DFT results

Task: estimate the r2SCAN+rVV10 result for Cs6TlPb8 (R-3).
Answer: cell volume per atom 48 Å³ per atom

Task: estimate the r2SCAN result for tetragonal ThSiSe (I4/mmm, tetragonal).
Answer: cell volume per atom 24 Å³ per atom

Task: estimate the r2SCAN result for cubic Sc3MgO (Pm-3m, cubic).
Answer: cell volume per atom 18 Å³ per atom

Q: What does r2SCAN give for cubic SrAu (Pm-3m, cubic)?
A: The cell volume per atom is 28 Å³ per atom.
As measured, SrAu (P21/m) has a volume of 29.10 Å³/atom (diffraction).

Q: What does r2SCAN+U give for wurtzite cobalt(II) oxide (P6_3mc, hexagonal)?
A: The cell volume per atom is 12 Å³ per atom.
In experiments on CoO (Fm-3m), the volume is 9.65 Å³/atom (diffraction).

Q: What does PBEsol give for orthorhombic La2RuN3 (Immm, orthorhombic)?
A: The cell volume per atom is 15 Å³ per atom.

Task: estimate the r2SCAN+D4 result for rhombohedral LuBiI3Br3 (R3, rhombohedral).
Answer: cell volume per atom 39 Å³ per atom

Task: estimate the r2SCAN+rVV10 result for CsAgTiSe3 (Cmcm).
Answer: cell volume per atom 26 Å³ per atom

Task: estimate the r2SCAN result for CaMnNiGe2 (P4/nmm).
Answer: cell volume per atom 18 Å³ per atom

Task: estimate the HSE06 result for rhombohedral potassium magnesium carbonate (R-3m, rhombohedral).
Answer: cell volume per atom 12 Å³ per atom

Q: What does r2SCAN+D4 give for AlSbI5 (C2/m)?
A: The cell volume per atom is 43 Å³ per atom.

Task: estimate the r2SCAN+rVV10 result for orthorhombic RbCu4Se3 (Cmcm, orthorhombic).
Answer: cell volume per atom 21 Å³ per atom

Q: What does r2SCAN+rVV10 give for Cs2PbGeBr6 (P4mm)?
A: The cell volume per atom is 37 Å³ per atom.

Q: What does r2SCAN+U give for rhombohedral BeCrF6 (R-3, rhombohedral)?
A: The cell volume per atom is 10 Å³ per atom.

Q: What does r2SCAN give for orthorhombic NaTi2Ni3Sb3 (Imm2, orthorhombic)?
A: The cell volume per atom is 18 Å³ per atom.

Task: estimate the r2SCAN result for orthorhombic SrMg2Pt (Cmcm, orthorhombic).
Answer: cell volume per atom 25 Å³ per atom

Task: estimate the r2SCAN+rVV10 result for orthorhombic PbTm2Se4 (Pnma, orthorhombic).
Answer: cell volume per atom 27 Å³ per atom

Task: estimate the r2SCAN+rVV10 result for monoclinic In2SeS (C2, monoclinic).
Answer: cell volume per atom 24 Å³ per atom

Q: What does r2SCAN give for CsCl-type CaPd (Pm-3m, cubic)?
A: The cell volume per atom is 22 Å³ per atom.

Task: estimate the r2SCAN+rVV10 result for monoclinic NaGeBr3 (Cc, monoclinic).
Answer: cell volume per atom 30 Å³ per atom

Task: estimate the r2SCAN result for tetragonal NaCaN (P4/nmm, tetragonal).
Answer: cell volume per atom 15 Å³ per atom

Task: estimate the r2SCAN+D4 result for CuCN (R3m).
Answer: cell volume per atom 15 Å³ per atom

Q: What does r2SCAN+rVV10 give for trigonal AgBiCdSe3 (P3m1, trigonal)?
A: The cell volume per atom is 24 Å³ per atom.

Q: What does r2SCAN give for Li4NiNCl2 (Immm)?
A: The cell volume per atom is 15 Å³ per atom.

Q: What does PBEsol give for hafnium tin carbide MAX phase (P6_3/mmc, hexagonal)?
A: The cell volume per atom is 17 Å³ per atom.

Task: estimate the PBE result for tetragonal BaNi2B2C2 (I4/mmm, tetragonal).
Answer: cell volume per atom 13 Å³ per atom

Q: What does r2SCAN give for rhombohedral Sr2AsBr (R-3m, rhombohedral)?
A: The cell volume per atom is 33 Å³ per atom.

Task: estimate the r2SCAN result for AgSbF6 (R-3).
Answer: cell volume per atom 16 Å³ per atom
Measurements on AgSbF6 (Ia-3) find a volume of 14.70 Å³/atom (diffraction).

Task: estimate the r2SCAN result for triclinic NH4B9N9(BF3)(B2F7) (P1, triclinic).
Answer: cell volume per atom 11 Å³ per atom

Task: estimate the r2SCAN+rVV10 result for Be2GeSe4 (I-4).
Answer: cell volume per atom 20 Å³ per atom

Q: What does r2SCAN+rVV10 give for orthorhombic boron thiophosphate (I222, orthorhombic)?
A: The cell volume per atom is 22 Å³ per atom.
In the lab, it shows a volume of 22.15 Å³/atom (diffraction).

Q: What does rev-vdW-DF2 give for alpha-titanium nitride iodide?
A: The cell volume per atom is 21 Å³ per atom.
In the lab, it shows a volume of 20.68 Å³/atom (diffraction).